DFT results

| Formula | Space group | Case | experiment | Theory | Remark | Result |
|---|---|---|---|---|---|---|
| MgCd3ZnTe5 | Cm | neutral Te interstitial, 30-atom cell | - | DFT (PBEsol) | - | largest host-atom relaxation distance 1.418 Å |
| body-centered cubic Nb | - | (001) face, thickness t = 6.6 Å | - | revPBE | - | density of electronic states g(E) within roughly 0.2 eV on either side of the Fermi level 1.791 states/eV per atom |
| RbAlHf2S5O | Cm | neutral Rb interstitial, 30-atom cell | - | DFT (PBE) | - | largest host-atom relaxation distance 2.581 Å |
| LaNiSi | I41md, No. 109 | (110) face, thickness t = 4.4 Å | - | PW91 | - | density of electronic states g(E) within roughly 0.2 eV on either side of the Fermi level 0.886 states/eV per atom |
| Ga2Al2P3As | R3m, No. 160 | (11-20) face, thickness t = 7.9 Å | - | DFT-LDA | - | valence band maximum below the vacuum level 5.6 eV |
| orthorhombic tridymite (SiO2) | C2221, No. 20 | (110) face, thickness t = 4.4 Å | SiO2 (amorphous): electron affinity = 0.9 eV (298 K) | DFT-LDA | - | EA 3.2 eV |
| tetragonal WO3 | P4/ncc | (100) surface, 13.1 Å film | - | HSE06 hybrid DFT | - | valence band maximum below the vacuum level 9.7 eV |
| CuO | P42/mmc, No. 131 | (101) face, thickness t = 7.7 Å | - | DFT (PBE) | - | mean nearest-neighbour distance 1.882 Å; extent of the slab's atomic coordinates along the surface normal 6.184 Å; separation of the closest pair of atoms 1.843 Å |
| HfTiO4 | P21/m, No. 11 | (010) face, thickness t = 7.3 Å | - | DFT (PBE) | - | EA 3.9 eV |
| L12-ordered AgAu3 | - | - | - | DFT (PBE) | - | ΔHf -0.1 eV per atom |
| Ge4S2SeTe | Pm, No. 6 | - | - | rev-vdW-DF2 | - | unit-cell parameter a 8.698 Å; cell parameter along the b axis 3.887 Å; unit-cell edge length c 11.07 Å; crystal density 4.979 g cm⁻³; mean nearest-neighbour distance 2.520 Å; interaxial angle β in the conventional cell 91.65 ° |
| CoNiGeSi | P21/m, No. 11 | (010) face, thickness t = 8.1 Å | - | DFT (PBEsol) | - | density of electronic states g(E) within roughly 0.2 eV on either side of the Fermi level 0.577 states/eV per atom |
| HfTa2O6 | I4/mmm, No. 139 | - | - | DFT (PBEsol) | - | ΔHf -2.8 eV per atom |
| Ni6GaSi | P4/mmm | Co substituting for Ni (next to 4 Ga and 8 Ni), 1 in 24 | - | DFT (PBEsol) | - | total magnetization of the cell 4.761 μB; maximum spin magnetic moment on a single atom 1.164 μB |
| In3GaP2Sb2 | Fmm2, No. 42 | - | - | SevenNet-l3i5 (machine-learned potential) | - | bulk modulus 47 GPa |
| Ta2O5 | Cmmm, No. 65 | (010) face, thickness t = 6.6 Å | Ta2O5 (phase not stated): electron affinity = 3.2 eV | DFT (PBEsol) | - | EA 4.1 eV |
| zinc-blende CdS | F-43m, No. 216 | (110) face, thickness t = 10.3 Å | CdS (P63mc): electron affinity = 4.8 eV (single crystal, photoemission) | SCAN | - | EA 4.3 eV |
| Ge3Si4 | P1, No. 1 | - | - | r2SCAN meta-GGA | - | unit-cell parameter a 3.912 Å; cell parameter along the b axis 6.770 Å; unit-cell edge length c 11.72 Å |
| InAlS3 | R3c, No. 161 | phosphorus at the sulfur position (P_S), 1 out of 18 | - | DFT-LDA | - | theoretical max. energy gap near EF 0.661 eV; theoretical occupied-unoccupied gap 0.000 eV |
| Ti2ZrSSe5 | P3m1, No. 156 | neutral selenium self-interstitial (Se_i), 36-atom supercell | - | GFN1-xTB (tight binding) | - | density of electronic states g(E) within roughly 0.4 eV on either side of the Fermi level 0.903 states/eV per atom |
| GePb2SiC3Sn | P1, No. 1 | - | - | PET-OMAD-S (machine-learned potential) | - | isotropic shear modulus μ (Hill approximation) 55.57 GPa; E_VRH 139.7 GPa; highest zone-center phonon frequency of the computed cell 719.2 cm^-1; excess enthalpy over a mechanical mixture of Cm GeSi3C3Sn and Cm GePb3C3Sn -5.913 meV per atom |
| HfZrO4 | Pmmn, No. 59 | (010) face, thickness t = 7.2 Å | - | DFT (PBE) | - | valence band maximum below the vacuum level 5.9 eV |
| AlPb | P4/mmm, No. 123 | - | - | DFT (PBE) | doubtful: the cell and its end members may not have kept one structure | mixing energy relative to Pb and Al in the Fm-3m structure 290.5 meV per atom |
| Ga2TeSe | P3m1, No. 156 | nanosheet, 1-layer | - | PBE+D3(BJ) | - | mean nearest-neighbour distance 2.514 Å; z_max − z_min of the atomic positions 4.907 Å; unit-cell parameter a 3.932 Å |
| wurtzite SiC | - | - | band gap = 3.33 eV (2H, indirect, exciton gap) | HSE06@PBE | - | theoretical electronic band gap 3.2 eV |
| La3Rh3Sn2Sb | Amm2, No. 38 | - | - | DFT (PBEsol) | - | density of electronic states g(E) within roughly 0.4 eV on either side of the Fermi level 0.476 states/eV per atom; excess enthalpy over a mechanical mixture of P-62m LaRhSn and P-62m LaRhSb -17.79 meV per atom |
| TaMoSe4 | P-3m1, No. 164 | bismuth at the selenium position (Bi_Se) (site 1 of 4), 4.17% Bi substitution | - | rev-vdW-DF2 | - | unit-cell parameter a 3.357 Å; unit-cell edge length c 26.38 Å; mean distance between the dopant and its 3 nearest neighbours 3.039 Å; relative change in volume per atom 0.649 % |
| HfSTe | - | bismuth at the tellurium position (Bi_Te) in a sheet, 14.3% Bi substitution | - | RPBE | - | density of electronic states g(E) within roughly 0.4 eV on either side of the Fermi level 0.294 states/eV per atom |
| SrMnCoAs2 | I-4m2 | Ni substituting for Mn, 1 in 5 | - | SevenNet-0 (machine-learned potential) | - | energy of substitution -0.2 eV |
| Al3GaSe2S2 | - | nanosheet | - | DFT (PBE) | - | alloy formation energy referenced to the corresponding Al2SeS and Ga2SeS sheets 6.202 meV per atom |
| YSc | P-6m2, No. 187 | - | - | DFT (PBE) | - | density of electronic states g(E) within roughly 0.2 eV on either side of the Fermi level 1.894 states/eV per atom; Fermi-surface average of vF 2.619 10⁵ m/s |
| InS | - | germanium at the indium position (Ge_In) in a sheet, 5.56% Ge substitution | - | DFT (PBEsol) | doubtful | work function Φ 4.6 eV |